Computed values

As measured, AgCl (Fm-3m) has a = 5.55 Å (cubic) and a density of 5.6 g/cm³ (cerargyrite).
Q: What does DFT-LDA give for rock-salt AgCl (space group Fm3̄m, #225)?
A: The a-axis length is 5.355 Å, the density ρ is 6.201 g/cm3, the mean nearest-neighbour distance is 2.677 Å, the shortest center-to-vertex distance in the Cl coordination polyhedron is 2.677 Å and the maximum distance from Cl to its first-shell neighbors is 2.677 Å.

Task: estimate the DFT (PBE) result for Nb₄HfN₅ (space group I4/mmm, #139).
Answer: a-axis length 3.123 Å, lattice constant c 22.61 Å, density ρ 9.340 g/cm3, mean nearest-neighbour distance 2.205 Å, shortest center-to-vertex distance in the Nb coordination polyhedron 2.208 Å and maximum distance from Nb to its first-shell neighbors 2.418 Å

Q: What does DFT (PBEsol) give for FeGeSi (space group Fmmm) (+3% biaxial strain in the (001) plane)?
A: The a-axis length is 4.931 Å, the lattice parameter b is 8.234 Å, the lattice constant c is 7.945 Å, the density ρ is 6.448 g/cm3, the mean nearest-neighbour distance is 2.476 Å and the shortest center-to-vertex distance in the Ge coordination polyhedron is 2.466 Å.

As measured, Mg2As2O7 (C2/m) has a = 6.567, b = 8.524, c = 4.739 Å (X-ray diffraction, on the paper's own axes). As measured, unstrained Mg2As2O7 (thortveitite type, C2/m) has a density of 3.982 g/cm³ (directly measured density).
Task: estimate the DFT (PBE) result for thortveitite-type Mg2As2O7 (space group C2/m) (+1% uniaxial strain along [100]).
Answer: a-axis length 6.680 Å, lattice parameter b 8.652 Å, lattice constant c 4.837 Å, density ρ 3.795 g/cm3, mean nearest-neighbour distance 1.776 Å and shortest center-to-vertex distance in the As coordination polyhedron 1.704 Å

Task: estimate the PBE+D3(BJ) result for TiBi₂HgO₆ (space group P4mm, #99).
Answer: a-axis length 5.343 Å, lattice constant c 5.347 Å, density ρ 8.294 g/cm3, mean nearest-neighbour distance 2.006 Å, shortest center-to-vertex distance in the O coordination polyhedron 1.773 Å and maximum distance from O to its first-shell neighbors 2.062 Å

Q: What does DFT (PBE) give for In₂Sc₅N₇ (space group R3̄m, #166)?
A: The a-axis length is 3.246 Å, the lattice constant c is 55.06 Å, the density ρ is 5.478 g/cm3, the mean nearest-neighbour distance is 2.271 Å, the shortest center-to-vertex distance in the N coordination polyhedron is 2.251 Å and the maximum distance from N to its first-shell neighbors is 2.334 Å.

Q: What does DFT (PBEsol) give for ordered Cs₀.₅K₀.₅Cl (space group R3̄m, #166) (+0.5% biaxial strain in the (0001) plane)?
A: The a-axis length is 4.649 Å, the lattice constant c is 22.84 Å, the density ρ is 2.830 g/cm3, the mean nearest-neighbour distance is 3.237 Å, the shortest center-to-vertex distance in the K coordination polyhedron is 3.180 Å and the maximum distance from K to its first-shell neighbors is 3.180 Å.

Q: What does r2SCAN meta-GGA give for ZrNb3C2N2 (space group P3m1)?
A: The a-axis length is 3.084 Å, the lattice constant c is 10.95 Å, the density ρ is 7.766 g/cm3 and the mean nearest-neighbour distance is 2.226 Å.

Q: What does DFT (PBEsol) give for NbRuBa₂O₆ (space group P4/mmm, #123) (+1.5% biaxial strain in the (110) plane)?
A: The a-axis length is 4.059 Å, the lattice constant c is 8.130 Å, the density ρ is 7.002 g/cm3, the mean nearest-neighbour distance is 2.164 Å, the shortest center-to-vertex distance in the O coordination polyhedron is 1.981 Å and the maximum distance from O to its first-shell neighbors is 2.084 Å.

Experiment gives WFeO4 (P2/c) a = 4.742, b = 5.716, c = 4.971 Å (single crystal, 300 K, single-crystal XRD, on the paper's own axes). Experiment gives WFeO4 (ferberite, P2/c) a density of 7.5 g/cm³ (natural mineral).
Q: What does DFT (PBEsol) give for ferberite (WFeO₄) (spins ferromagnetic)?
A: The a-axis length is 4.646 Å, the lattice parameter b is 5.659 Å, the lattice constant c is 4.930 Å, the density ρ is 7.780 g/cm3, the mean nearest-neighbour distance is 1.896 Å and the lattice parameter β (conventional cell) is 90.42 °.

Task: estimate the r2SCAN meta-GGA result for SnSiO4 (space group Pmmm) (at 20 GPa).
Answer: a-axis length 2.904 Å, lattice parameter b 6.182 Å, lattice constant c 6.287 Å, density ρ 6.203 g/cm3, mean nearest-neighbour distance 1.830 Å and shortest center-to-vertex distance in the Si coordination polyhedron 1.715 Å

Experimentally, unstrained AlYO3 (perovskite, Pnma) has a density of 5.35 g/cm³ (from unit-cell volume).
Q: What does DFT (PBEsol) give for AlYO₃ (space group R32, #155) (-2% uniaxial strain along [0001])?
A: The a-axis length is 5.363 Å, the lattice constant c is 13.49 Å, the density ρ is 4.859 g/cm3, the mean nearest-neighbour distance is 2.002 Å, the shortest center-to-vertex distance in the O coordination polyhedron is 1.966 Å and the maximum distance from O to its first-shell neighbors is 2.131 Å.

Task: estimate the r2SCAN meta-GGA result for Li5In4 (space group P-3m1) (+1.6% uniaxial strain along [11-20]).
Answer: a-axis length 4.746 Å, lattice constant c 8.838 Å, density ρ 4.710 g/cm3, mean nearest-neighbour distance 2.878 Å, shortest center-to-vertex distance in the In coordination polyhedron 2.844 Å and maximum distance from In to its first-shell neighbors 3.526 Å

Q: What does DFT (PBEsol) give for NbV₂TiO₈ (space group Pm, #6) (-1% biaxial strain in the (010) plane)?
A: The a-axis length is 6.018 Å, the lattice parameter b is 3.895 Å, the lattice constant c is 8.480 Å, the density ρ is 3.097 g/cm3, the mean nearest-neighbour distance is 1.826 Å and the shortest center-to-vertex distance in the V coordination polyhedron is 1.742 Å.

Q: What does DFT (PBEsol) give for ordered GaP₀.₄As₀.₄Sb₀.₂ (space group Cm, #8) (+1% biaxial strain in the (001) plane)?
A: The a-axis length is 13.39 Å, the lattice parameter b is 4.042 Å, the lattice constant c is 9.793 Å, the density ρ is 4.944 g/cm3, the mean nearest-neighbour distance is 2.412 Å and the shortest center-to-vertex distance in the P coordination polyhedron is 2.357 Å.

Q: What does PBE+D3(BJ) give for VInP₂I₂ (space group P6̄m2, #187) (+0.5% biaxial strain in the (0001) plane)?
A: The a-axis length is 3.783 Å, the lattice constant c is 12.28 Å, the density ρ is 5.253 g/cm3, the mean nearest-neighbour distance is 2.673 Å, the shortest center-to-vertex distance in the V coordination polyhedron is 2.444 Å and the maximum distance from V to its first-shell neighbors is 2.444 Å.

As measured, V3B2 (P4/mbm) has a = 5.745, c = 3.032 Å (D5a, tetragonal) and a density of 5.75 g/cm³ (tetragonal, theoretical density).
Q: What does r2SCAN meta-GGA give for V₃B₂ (space group P4/mbm, #127)?
A: The a-axis length is 5.706 Å, the lattice constant c is 3.011 Å, the density ρ is 5.911 g/cm3, the mean nearest-neighbour distance is 2.083 Å, the shortest center-to-vertex distance in the B coordination polyhedron is 1.787 Å and the maximum distance from B to its first-shell neighbors is 1.787 Å.

Q: What does PBE+D3(BJ) give for ordered InSe₀.₅S₀.₅ (space group R3m, #160) (+1.5% biaxial strain in the (0001) plane)?
A: The a-axis length is 4.019 Å, the lattice constant c is 24.22 Å, the density ρ is 5.010 g/cm3, the mean nearest-neighbour distance is 2.612 Å, the shortest center-to-vertex distance in the In coordination polyhedron is 2.569 Å and the maximum distance from In to its first-shell neighbors is 2.799 Å.

Experiment gives MnB2 (P6/mmm) a = 3.009, c = 3.037 Å (hexagonal) and a density of 5.3 g/cm³.
Q: What does DFT (PBEsol) give for MnB2 (space group P6/mmm)?
A: The a-axis length is 2.987 Å, the lattice constant c is 2.881 Å, the density ρ is 5.710 g/cm3 and the mean nearest-neighbour distance is 1.899 Å.

Q: What does DFT (PBEsol) give for AgCuCo₂Nb₂ (space group Pmma, #51)?
A: The a-axis length is 4.981 Å, the lattice parameter b is 4.896 Å, the lattice constant c is 6.788 Å, the density ρ is 9.531 g/cm3, the mean nearest-neighbour distance is 2.491 Å and the shortest center-to-vertex distance in the Ag coordination polyhedron is 2.491 Å.

As measured, Ni3Sn2 (Pnma) has a = 7.121, b = 5.193, c = 8.145 Å (powder XRD, on the paper's own axes).
Q: What does DFT (PBEsol) give for Ni3Sn2 (space group Pnma)?
A: The a-axis length is 7.060 Å, the lattice parameter b is 5.147 Å, the lattice constant c is 8.069 Å, the density ρ is 9.367 g/cm3, the mean nearest-neighbour distance is 2.510 Å and the shortest center-to-vertex distance in the Ni coordination polyhedron is 2.472 Å.

Q: What does DFT (PBEsol) give for Ni₃ISn₂N (space group R3m, #160)?
A: The a-axis length is 5.783 Å, the lattice constant c is 12.35 Å, the density ρ is 7.723 g/cm3, the mean nearest-neighbour distance is 2.097 Å, the shortest center-to-vertex distance in the Sn coordination polyhedron is 2.257 Å and the maximum distance from Sn to its first-shell neighbors is 2.717 Å.

Q: What does DFT (PBE) give for NiCo₃Fe₄ (space group Cmmm, #65)?
A: The a-axis length is 5.665 Å, the lattice parameter b is 11.27 Å, the lattice constant c is 2.880 Å, the density ρ is 8.290 g/cm3 and the mean nearest-neighbour distance is 2.457 Å.

Q: What does r2SCAN meta-GGA give for TaV2CN2 (space group Amm2) (-1.6% biaxial strain in the (001) plane)?
A: The a-axis length is 2.684 Å, the lattice parameter b is 8.413 Å, the lattice constant c is 4.963 Å, the density ρ is 9.566 g/cm3, the mean nearest-neighbour distance is 2.098 Å and the shortest center-to-vertex distance in the Ta coordination polyhedron is 2.149 Å.